DFT results

wurtzite BeO (P63mc), Ni substituting for Be, 1 in 36 | DFT (PBEsol) | net spin moment of the cell 2 μB | largest spin moment on one atom 1.449 μB
Cd2Zn3O5 (Imm2), Ag substituting for Cd, 1 in 6 | r2SCAN+D4 | net spin moment of the cell 1 μB | largest spin moment on one atom 0.315 μB
Zn2SiO5 (Imm2), Ga substituting for Si, 1 in 4 | MACE-MPA-0+D3(BJ) (machine-learned potential) | substitution energy 4.29 eV
Sr3Mg2Al4 (C2/m), (110) face, 8.8-Å-thick slab | HSE06 hybrid DFT | calculated band gap 0.00 eV
WSi2C3 (P3m1), substitutional N on the C site (N_C) (next to 4 Si), 1/12 substitution | DFT (PBEsol) | density of states within about 0.4 eV of the Fermi level 0.359 states/eV per atom
alpha-cristobalite GeO2 (P41212) | GW (G0W0@r2SCAN) | calculated widest gap near the Fermi level 6.347 eV | calculated gap between filled and empty levels 6.347 eV; vs expt.: GeO2 (rutile, P42/mnm): band gap = 4.6 eV (single crystal, spectroscopic ellipsometry)
Na2LaO6I (R-3), substitutional Cl on the O site (Cl_O), 1/18 substitution | HSE06 hybrid DFT (remark: doubtful) | substitution energy 1.38 eV
InGa3Sb4 (R3m), neutral Sb vacancy (site 5 of 8), 48-atom cell | DFT (PBEsol) | mean outward shift of the defect site's first shell of neighbours -0.444 Å | largest shift of a host atom 0.696 Å